At the PBEsol level, CsSbTe2 in R-3m shows a formation energy per atom of -0.52 eV/atom.
At the LDA level, HfTaNbC2 in Imm2 shows a density of states N(E) averaged over approximately EF ± 0.2 eV of 0.302 states/eV per atom.
In the lab, In0.5Ga0.5N (alloy, wurtzite, P63mc) shows a band gap of 1.75 eV (film, 295 K, optical absorption). At the HSEsol level, InGaN2 in Pmc2_1 shows a computed VBM–CBM gap of 1.57 eV.
At the PBEsol level, Co2MnSn in Fm-3m shows a lowest zone-center optical phonon frequency (negative if imaginary) of 208.2 cm-1.
At the LDA level, Sn3InO in Pm-3m ((001) in-plane biaxial strain of +2%) shows a lowest zone-center optical phonon frequency (negative if imaginary) of -188.8 cm-1.
According to r²SCAN+D3(BJ)-ATM, CaCu4P2 in R-3m has a volume of 14.5 Å^3/atom.
According to rev-vdW-DF2, YHfCu4 in P4/mmm has a density of states N(E) averaged over approximately EF ± 0.2 eV of 0.460 states/eV per atom.
According to HSE03, BaCa4Mg in P4/mmm has a density of states N(E) averaged over approximately EF ± 0.4 eV of 0.961 states/eV per atom.
According to PBEsol, BaAsO3 in Fm-3m has a bulk elastic modulus of 149 GPa.
At the HSE06 level, NaMgP in P4/nmm shows a computed VBM–CBM gap of 2.49 eV.
As measured, GeO2 (rutile-type, P42/mnm) has a highest zone-centre phonon of 873 cm⁻¹ (300 K, micro-Raman spectroscopy). According to r2SCAN, germanium oxide in Cc (remark: without LO-TO splitting) has a highest-frequency Γ mode without LO–TO splitting of 1008 cm-1.
According to r2SCAN, PtAuBi3 in P2_1/m has a density of states N(E) averaged over approximately EF ± 0.2 eV of 0.389 states/eV per atom.
At the HSE06 level, Pt3Al in P-6m2 shows a density of states N(E) averaged over approximately EF ± 0.2 eV of 0.336 states/eV per atom.
At the LDA level, Zr2SnSe3Te3 in P3m1 shows a lowest zone-center optical phonon frequency (negative if imaginary) of 13.96 cm-1.
At the r²SCAN+D3(BJ) level, Fr2AsOCl5 in I4mm (remark: doubtful: it includes the strain energy of another functional's geometry) shows a formation energy per atom of -1.44 eV/atom.
When unstrained SiS2 (I-42d) is measured, the volume is 21.34 Å³/atom (diffraction). According to r²SCAN+D3(BJ), CdI2-type SiS2 in P-3m1 (+3% biaxial strain in the (0001) plane) has a volume of 19.0 Å^3/atom.
According to LDA, TiNb4 in R-3m has a density of states N(E) averaged over approximately EF ± 0.2 eV of 1.520 states/eV per atom.
At the PET-MAD-S 1.6 (machine-learned potential) level, Sc5Nb2O12 in C2/m shows a volume of 11.6 Å^3/atom.
According to SevenNet-0 (machine-learned potential), BaCoNiAs2 in I-4m2 has a formation energy per atom of -0.66 eV/atom.
At the r2SCAN level, V3GeS8 in Immm shows a formation energy per atom of -0.74 eV/atom.
According to r2SCAN, PdNi2InSb in P3m1 has a density of states N(E) averaged over approximately EF ± 0.2 eV of 0.519 states/eV per atom.
According to PBEsol, InGa2Sb3 in P6_3mc has a lowest zone-center optical phonon frequency (negative if imaginary) of 24.66 cm-1, a direction-averaged lattice contribution to the thermal conductivity at 300 K of 9.759 W m⁻¹ K⁻¹, a phonon thermal conductivity κph in the plane normal to c at 300 K of 10.70 W m⁻¹ K⁻¹ and an average lattice thermal conductivity of the isotopically pure crystal at 300 K of 9.870 W m⁻¹ K⁻¹.
According to HSE06, CaTl2GeSe4 in I-42m has a computed lowest direct bandgap of 1.396 eV.
At the mTASK level, magnesium gallium selenide in R-3m shows a hole effective mass (harmonic mean over directions) of 0.903 m₀.